Experimentally, Pd (Fm-3m) has a shear modulus of 43 GPa (polycrystal, 298 K, coarse-grained, ultrasonic), a Young's modulus of 112 GPa (in tension), a C11 of 227.1 GPa (fcc, 298 K) and a C12 of 176 GPa (cubic, single crystal, 298 K, adiabatic). Pd (palladium) was studied in PW91, where its average DOS within approximately ±0.2 eV of the Fermi level equals 2.229 states/eV per atom, its Fermi-surface average of vF equals 2.778 10⁵ m/s, its VRH shear modulus G equals 41.17 GPa, its VRH-averaged elastic modulus E equals 114.3 GPa, its second-order elastic constant C11 equals 201.1 GPa and its second-order elastic constant C12 equals 154.3 GPa.
rock-salt tin antimonide (+2.4% isotropic strain within the (001) plane) was studied in r²SCAN+rVV10, where its average DOS within approximately ±0.2 eV of the Fermi level equals 0.409 states/eV per atom, its Fermi-surface average of vF equals 13.88 10⁵ m/s, its energy difference ΔE with respect to the unstrained lattice equals 14.87 meV per atom and its average in-plane stress (tensile positive) equals 3.276 GPa.
In2Ga2Sb3As [R3m] was studied in DFT-PBEsol, where its average DOS within approximately ±0.2 eV of the Fermi level equals 0.032 states/eV per atom.
A freestanding sheet of Mo1 Nb1 S1 Se3 was studied in DFT-PBEsol, where its average DOS within approximately ±0.2 eV of the Fermi level equals 0.527 states/eV per atom.
Within DFT-PBEsol, monoclinic ordered Hf0.25Zr0.75Si [Pm] (shear strain of +3.6% between the [100] and [010] directions) is found to have an average DOS within approximately ±0.2 eV of the Fermi level of 0.259 states/eV per atom, an energy difference ΔE with respect to the unstrained lattice of 5.965 meV per atom and a shear stress component of 3.077 GPa.
Within DFT (LDA), tetragonal Mo1 O6 Re1 [P4/mmm] (+1% isotropic strain within the (001) plane) is found to have an average DOS within approximately ±0.2 eV of the Fermi level of 0.155 states/eV per atom, an energy difference ΔE with respect to the unstrained lattice of 5.214 meV per atom and an average in-plane stress (tensile positive) of 6.406 GPa.
hexagonal Se1 Sn1 Te1 [P-6m2] (in the unit cell of MoSeTe) was studied in DFT (LDA), where its average DOS within approximately ±0.2 eV of the Fermi level equals 0.648 states/eV per atom.
Within DFT-PBE, InP3 [R-3m] (at 2 GPa) is found to have an average DOS within approximately ±0.2 eV of the Fermi level of 0.129 states/eV per atom.
Within DFT-PBE, tetragonal O6 Ru1 Sr2 Ti1 [I4/m] (+1% isotropic strain within the (001) plane) is found to have an average DOS within approximately ±0.2 eV of the Fermi level of 0.249 states/eV per atom, a spin polarization near the Fermi level of -79.82 %, a largest atomic spin magnetic moment of 1.373 μB, an energy difference ΔE with respect to the unstrained lattice of 2.147 meV per atom and an average in-plane stress (tensile positive) of 3.002 GPa.
Within DFT-PBEsol, tetragonal N2 Nb1 Ti1 [P4/mmm] (+0.8% [001] uniaxial strain) (remark: doubtful: the k-mesh, or the interpolation on it, may be too coarse) is found to have an average DOS within approximately ±0.2 eV of the Fermi level of 0.467 states/eV per atom and a Fermi-surface average of vF of 7.616 10⁵ m/s.
Te [Pm-3m] (started as R-3m) was studied in r²SCAN+D4, where its average DOS within approximately ±0.2 eV of the Fermi level equals 0.530 states/eV per atom, its Fermi-surface average of vF equals 16.51 10⁵ m/s and its energy difference ΔE with respect to the C2/m phase equals 0.00 meV per atom.
ZnSiN2 [P-6m2] (at 6 GPa) was studied in r²SCAN+D3(BJ), where its average DOS within approximately ±0.2 eV of the Fermi level equals 0.242 states/eV per atom and its Fermi-surface average of vF equals 5.399 10⁵ m/s.
Within LDA (VWN), trigonal S1 Se1 Ti1 [P3m1] (remark: doubtful) is found to have an average DOS within approximately ±0.2 eV of the Fermi level of 0.248 states/eV per atom.
trigonal TiCl2 (titanium dichloride) [P-3m1] was studied in DFT (LDA), where its average DOS within approximately ±0.2 eV of the Fermi level equals 0.626 states/eV per atom, its Fermi-surface average of vF equals 2.843 10⁵ m/s and its largest atomic spin magnetic moment equals 0.000 μB.
Within DFT-PBE, ScTa [P4/mmm] is found to have an average DOS within approximately ±0.2 eV of the Fermi level of 1.287 states/eV per atom.
Experiment gives ZrN (Fm-3m) a shear modulus of 160 GPa, a Young's modulus of 510 GPa (fcc), a C12 of 88 GPa (rock salt) and a C44 of 138 GPa (295 K, neutron scattering). cubic zirconium nitride was studied in DFT-PBE, where its average DOS within approximately ±0.2 eV of the Fermi level equals 0.337 states/eV per atom, its Fermi-surface average of vF equals 10.10 10⁵ m/s, its VRH shear modulus G equals 147.3 GPa, its VRH-averaged elastic modulus E equals 369.4 GPa, its second-order elastic constant C12 equals 111.1 GPa and its second-order elastic constant C44 equals 116.2 GPa.
orthorhombic Al1 B4 Hf1 [Pmmm] was studied in RPBE, where its average DOS within approximately ±0.2 eV of the Fermi level equals 0.144 states/eV per atom.
hexagonal ordered NbAs0.5P0.5 [P-6m2] was studied in DFT-PBE, where its average DOS within approximately ±0.2 eV of the Fermi level equals 0.223 states/eV per atom and its Fermi-surface average of vF equals 3.110 10⁵ m/s.
antifluorite diiridium phosphide was studied in DFT-PBE, where its average DOS within approximately ±0.2 eV of the Fermi level equals 0.307 states/eV per atom and its Fermi-surface average of vF equals 9.696 10⁵ m/s.
cubic PdSe (palladium(II) selenide) [F-43m] was studied in DFT-PBE, where its average DOS within approximately ±0.2 eV of the Fermi level equals 0.941 states/eV per atom, its Fermi-surface average of vF equals 6.014 10⁵ m/s and its energy difference ΔE with respect to the P42/m phase equals 222.3 meV per atom.
Within DFT-PBEsol, tetragonal ordered CeTe0.5S0.5 [P4/mmm] (+0.5% isotropic strain within the (100) plane) (remark: doubtful) is found to have an average DOS within approximately ±0.2 eV of the Fermi level of 3.271 states/eV per atom and a spin polarization near the Fermi level of 63.99 %.
δ-tungsten mononitride [P-6m2] (-1% isotropic strain within the (0001) plane) was studied in DFT (LDA), where its average DOS within approximately ±0.2 eV of the Fermi level equals 0.477 states/eV per atom, its Fermi-surface average of vF equals 7.556 10⁵ m/s, its energy difference ΔE with respect to the unstrained lattice equals 4.531 meV per atom and its average in-plane stress (tensile positive) equals -7.881 GPa.
fluorite-type Al2Cu [Fm-3m] (+3% isotropic strain within the (001) plane) was studied in DFT-PBEsol, where its average DOS within approximately ±0.2 eV of the Fermi level equals 0.296 states/eV per atom, its Fermi-surface average of vF equals 10.86 10⁵ m/s, its energy difference ΔE with respect to the unstrained lattice equals 14.37 meV per atom and its average in-plane stress (tensile positive) equals 5.125 GPa.
tetragonal Pb2 Pd1 [I4/mcm] (-3% [001] uniaxial strain) was studied in DFT-PBE, where its average DOS within approximately ±0.2 eV of the Fermi level equals 0.520 states/eV per atom, its energy difference ΔE with respect to the unstrained lattice equals 5.370 meV per atom and its uniaxial stress σ (positive in tension) equals -2.466 GPa.